Calculated properties

Crystal & Space group & Case & Method & Remark & Result & experiment \\
\hline
monoclinic hafnium oxide & P2$_{1}$/c & -0.75% biaxial strain in the (001) plane & DFT-PBEsol & - & volume 11 Å3/atom & unstrained HfO2 (P21/c): volume = 11.53 Å³/atom (diffraction) \\
Sr3TiPbO7 & I4mm & - & MACE-MPA-0+D3(BJ) (machine-learned potential) & without LO-TO splitting & highest Γ-point phonon frequency 770 cm⁻¹ & - \\
thallium lead zinc sulfide (Tl$_{2}$PbZn$_{2}$S$_{4}$) & C2/m & - & B3LYP & - & theoretical smallest direct gap 2.600 eV & - \\
intermetallic HfCuPb & P6$_{3}$/mmc & - & r2SCAN-L & - & volume 19 Å3/atom & - \\
Zr2V4Mo2Si3Ge & C2 & - & DFT-PBEsol & - & formation enthalpy -0.4 eV/atom & - \\
BaIrF$_{6}$ (barium hexafluoroiridate(IV)) & R-3m & +1.5% uniaxial strain along [11-20] & DFT-PBEsol & - & net magnetization 0.1 μB per atom & - \\
intermetallic Co$_{2}$NiCu$_{4}$ & P1 & on the lattice of Co2PtCu4 & DFT-PBEsol & - & near-Fermi-level density of states (DOS, window half-width ≈ 0.2 eV) 0.948 states/eV per atom; near-E$_{F}$ spin polarization -63.14 %; largest atomic spin magnetic moment 1.632 μB & - \\
intermetallic TaV$_{7}$ & I4/mmm & at 4 GPa & DFT-HSE06 & - & near-Fermi-level density of states (DOS, window half-width ≈ 0.2 eV) 1.232 states/eV per atom & - \\
Cu3Ti & Pmmn & - & r2SCAN+SOC & doubtful: it includes the strain energy of another functional's geometry & formation enthalpy -0.1 eV/atom & - \\
Y7Ir2Te2 & Imm2 & +1% biaxial strain in the (010) plane & PET-OMAD-S (machine-learned potential) & - & volume 26 Å3/atom & - \\
cadmium platinum gallium germanide (Cd$_{3}$PtGa$_{3}$Ge$_{2}$) & P-62m & at 3 GPa & LAK & - & theoretical energy gap 0.0 eV & - \\
TiZrBi & P4/nmm & - & vdW-DF3-opt2 & - & volume 22 Å3/atom & - \\
platinum molybdenum silicide (PtMo$_{2}$Si$_{2}$) & C2/m & on the lattice of CoMo2Si2 & DFT-r2SCAN & - & mean nearest-neighbour (NN) spacing 2.314 angstrom; mean bond length between the Pt site and its 4 nearest neighbours 2.287 angstrom & - \\
AgCu8 & P-31m & -0.5% uniaxial strain along [1-100] & TM & doubtful: the k-mesh, or the interpolation on it, may be too coarse & near-Fermi-level density of states (DOS, window half-width ≈ 0.2 eV) 0.269 states/eV per atom & - \\
chromium platinum arsenide (CrPt$_{6}$As) & P4/mmm & - & DFT-PBEsol & - & mass density 18.03 g/cm^3; mean nearest-neighbour (NN) spacing 2.733 angstrom; unit-cell parameter a 3.884 angstrom; cell length c 7.921 angstrom; mean bond length between the As site and its 12 nearest neighbours 2.794 angstrom & - \\
alpha-PbO2-type SnO2 & Pbcn & -3% biaxial strain in the (100) plane & PET-OMAD-S+D3(BJ) (machine-learned potential) & - & E$_{strain}$ 14.66 meV/atom; average in-plane stress (σ$_{xx}$ + σ$_{yy}$)/2 (tensile > 0) -6.811 GPa & - \\
chromium silver cadmium selenide (Cr$_{4}$AgCdSe$_{8}$) & F-43m & - & DFT-HSE06 & - & net magnetization 0.8 μB per atom & - \\
Hf2TiCrN4 & P2/m & - & DFT-PBEsol & - & near-Fermi-level density of states (DOS, window half-width ≈ 0.4 eV) 0.408 states/eV per atom; near-E$_{F}$ spin polarization -9.66 %; largest atomic spin magnetic moment 1.232 μB; energy difference ΔE with respect to the Cmmm ordered configuration -22.76 meV/atom & - \\
CoSCl & C2/m & - & r2SCAN+rVV10 & doubtful & m$_{h}$* (harmonic average over directions) 2.475 m₀ & - \\
intermetallic Co$_{4}$Pd & I4/mmm & - & PET-OMat-S (machine-learned potential) & - & formation enthalpy 0.0 eV/atom & - \\
C$_{8}$H$_{12}$P$_{4}$ & P-1 & - & HSE06+D3(BJ) & - & theoretical smallest direct gap 3.011 eV & - \\
CdSnAs$_{2}$ (cadmium tin arsenide) & Ama2 & +1.5% biaxial strain in the (001) plane & DFT-r2SCAN & - & longest Sn–X distance (X = first-shell neighbor) 2.738 angstrom; ε$_{⊥}$ (normal to the (001) plane) -1.837 % & - \\
Fe2Ni7 & P-62m & - & optPBE-vdW & - & near-Fermi-level density of states (DOS, window half-width ≈ 0.2 eV) 0.926 states/eV per atom; near-E$_{F}$ spin polarization -61.66 %; largest atomic spin magnetic moment 2.647 μB & - \\
Ba$_{2}$MgSe$_{2}$F$_{2}$ & P-4m2 & - & MS0 & - & theoretical smallest direct gap 3.345 eV & - \\